Simulation summary

Cs2Ge2Br3I3 (space group Pmmm) (at 1.5 GPa) was studied in LDA, where its computed band gap equals 0.00 eV.

Within PBEsol, Au₆GaAlH₁₂ (space group R3̄m) is found to have a computed band gap of 0.00 eV.

In experiments on unstrained BaAlBO3F2 (P-62c), the optical gap is 7.52 eV (UV absorption edge). Within r²SCAN, BaAlBO3F2 (space group P-62c) (-1.5% uniaxial strain along [0001]) is found to have a computed band gap of 7.34 eV.

CsCaBr₂I (space group Pmma) was studied in HSE06@PBE, where its computed band gap equals 4.74 eV.

In the lab, WMoS2Se2 (alloy, P63/mmc) shows an optical gap of 1.74 eV (nanostructure, UV-Vis absorbance). WMoS₂Se₂ (space group P6̄m2) (+1% (0001) biaxial strain) was studied in LDA, where its computed band gap equals 0.67 eV.

PbCaZr₂O₆ (space group Cmmm) was studied in HSEsol, where its computed band gap equals 4.09 eV.

In experiments on In0.5Ga1.5O3 (alloy), the band gap is 4.55 eV (film). ordered In₀.₅Ga₁.₅O₃ (space group Cm) (uniaxially strained by -3% along [001]) was studied in HSE06@PBE, where its computed band gap equals 2.83 eV.

An isolated sheet of ordered W₀.₅Mo₀.₅S₂ (fixed WMoSe₄ cell) was studied in HSE03, where its computed band gap equals 1.37 eV.

Within PBEsol, CaMgCuO₃ (space group Imm2) (P = 4 GPa) is found to have a computed band gap of 0.00 eV.

Within rVV10, ordered Sn₀.₅Ge₀.₅Se (space group Pmn2₁) is found to have a computed band gap of 0.52 eV.

Within PBEsol+D3, In6AlBN2P6 (space group Imm2) is found to have a computed band gap of 0.00 eV.

Within PBEsol, WMn (space group Cmmm) is found to have a computed band gap of 0.00 eV.

CSiO₄ (space group Cmmm) was studied in RPBE, where its computed band gap equals 2.21 eV.

In the lab, unstrained LaPt (Cmcm) shows a band gap of 0 eV (a metal, no gap). LaPt (space group Cmcm) (on the lattice of LaAu) was studied in PBE, where its computed band gap equals 0.00 eV.

Within GLLB-SC, BiSbSeTe₂ (space group R3m) (+2.4% [0001] uniaxial strain, lateral dimensions fixed) is found to have a computed band gap of 0.33 eV.

GeSi₂N₄ (space group P2₁/m) (shear strain of +4.5% between the [010] and [100] directions) was studied in PBE0@PBE, where its computed band gap equals 5.69 eV.

Sr₂LaTaO₆ (space group R3̄) was studied in PBEsol, where its computed band gap equals 3.64 eV.

Within LDA, YSc₂B₃N₆ (space group C2) is found to have a computed band gap of 1.96 eV.

Si₃C (space group R3m) (P = 15 GPa) was studied in PBEsol, where its computed band gap equals 0.00 eV.

Within HSE06, an isolated sheet of Ti₂Sn₂WSe₁₀ is found to have a computed band gap of 0.00 eV.

YSc₂InAs₄ (space group I4/mmm) was studied in r²SCAN, where its computed band gap equals 0.00 eV.

BeHg₂Zn (space group P2₁) (uniaxially strained by -1.5% along [001]) was studied in PBEsol, where its computed band gap equals 0.00 eV.

LuPtCd₂ (space group P4/mmm) was studied in PBE, where its computed band gap equals 0.00 eV.

Pt₂CoNi₂Al₅ (space group C2/m) (+1.6% [010] uniaxial strain, lateral dimensions fixed) was studied in PBEsol, where its computed band gap equals 0.00 eV.